FeCo10Ni (Pmm2), P = 15 GPa | r2SCAN | net magnetic moment: 1.67 μB/atom
Ti5C3P2 (R-3m) | PET-OMAD-S (machine-learned potential) (remark: without LO-TO splitting) | highest zone-center phonon frequency: 637 cm-1
Pd6AuCu2Sn3 (Pmmm), -1.5% biaxial strain in the (010) plane | LDA | density of states within about 0.4 eV of the Fermi level: 0.456 states/eV per atom
KBa2O6I (R-3) | PBEsol | elastic constant C11: 101.5 GPa | elastic constant C12: 55.26 GPa | elastic constant C13: 48.18 GPa | elastic constant C33: 114.5 GPa | elastic constant C44: 17.51 GPa
MgY3Al2 (P4/mmm) | vdW-DF2 | volume: 25.4 Å³/atom
Au3Ni5 (I-4m2), FM state | PBEsol | density of states within about 0.4 eV of the Fermi level: 1.469 states/eV per atom | spin polarisation near the Fermi level: -50.60 % | largest spin moment on one atom: 0.528 μB
Ag2Ga2STe3 (Pm), ordered P1 structure with 50% unlike-atom pairs | r2SCAN | formation energy: -0.28 eV/atom
Au3PTe2S2 (Pc) | r2SCAN | hole mass (harmonic mean over directions): 0.778 m_e
PbMgSe2 (Pmc21) | PBEsol | volume: 30.2 Å³/atom
RhCo4Ga5 (P4/mmm), uniaxial strain ∥ [001]: +1% | PBEsol | net magnetic moment: 0.05 μB/atom
Ga4GeO4 (Cmc21) | r2SCAN | mean electron effective mass: 0.21 m_e
Ti2Pd2GeSi (Pmc21) | r2SCAN | volume: 15.1 Å³/atom
CrS (P63/mmc) | r2SCAN (remark: not the ground state) | mean Fermi velocity: 2.844 10⁵ m/s | spin polarisation near the Fermi level: 77.37 % | largest spin moment on one atom: 3.519 μB; vs observed: CrS (C2/c): ordered moment = 3.4 μB (for Cr, 77 K)
K2CuC2O6 (Fdd2) | r2SCAN (remark: doubtful) | mean electron effective mass: 8.07 m_e
Ca2SnPbAsP (P4mm), (001) in-plane biaxial strain of +2% | PBEsol | density of states within about 0.2 eV of the Fermi level: 0.243 states/eV per atom | energy relative to the unstrained cell: 7.383 meV/atom | mean in-plane stress, positive in tension: 2.194 GPa
Ni7GaAs2 (I4/mmm) | PBEsol | density of states within about 0.2 eV of the Fermi level: 0.457 states/eV per atom
Ga4TeSeS2, two-dimensional structure, -1.5% uniaxial strain along the shortest lattice vector | LDA (remark: doubtful) | electron affinity: 4.07 eV
HfMnC (P-62m), (0001) in-plane biaxial strain of -1.6% | r2SCAN | volume: 10.8 Å³/atom
Ge7Se6Te (C2/m), P = 1.5 GPa | WC | volume: 22.5 Å³/atom
Ti6GaSi (P-6m2) | r2SCAN | formation energy: -0.42 eV/atom
Mn3Cu (Pmmn), uniaxial strain ∥ [001]: -2.25% | MACE-MPA-0 (machine-learned potential) | volume: 11.8 Å³/atom
Ga2S3 (I41md), uniaxial strain ∥ [001]: -1% | mBJ | hole mass (harmonic mean over directions): 0.920 m_e
Cu3AsS4 (P-43m) | HSE06 | density of states within about 0.2 eV of the Fermi level: 0.106 states/eV per atom
HgAlBr4 (P-1) | r²SCAN+rVV10 | formation energy: -1.22 eV/atom
VFeCoGe (P4mm) | LDA | net magnetic moment: 0.17 μB/atom; vs observed: VFeCoGe (alloy, Im-3m): saturation moment per atom = 0.4481 μB (100 K, magnetization isotherm to 3 T)
BeHgGe2As4 (Fmm2) | r2SCAN | calculated band gap: 0.00 eV
Co4Pd3Ni3 (P3m1), uniaxial strain ∥ [11-20]: -1% | SevenNet-l3i5 (machine-learned potential) | volume: 12.4 Å³/atom
ScAs (P63/mmc) | r2SCAN | elastic constant C33: 204.9 GPa | elastic constant C44: 71.30 GPa | Poisson's ratio (Hill average): 0.224 | longitudinal speed of sound in a polycrystal: 6.061 km/s | transverse speed of sound in a polycrystal: 3.616 km/s | elastic Debye temperature: 430.5 K
KAgO2 (C2/c) | CAM-B3LYP (remark: doubtful: it includes the strain energy of another functional's geometry) | energy relative to the Pmmm structure: -3.46 meV/atom
RbAuC2 (P42/mmc) | HSE06 | volume: 28.1 Å³/atom
IrIn2BiO8 (Cmmm), -1.6% biaxial strain in the (001) plane | PBEsol | calculated band gap: 0.00 eV
YTi2N3 (I4/mmm), (001) in-plane biaxial strain of -1% | PET-OMat-S (machine-learned potential) | volume: 11.2 Å³/atom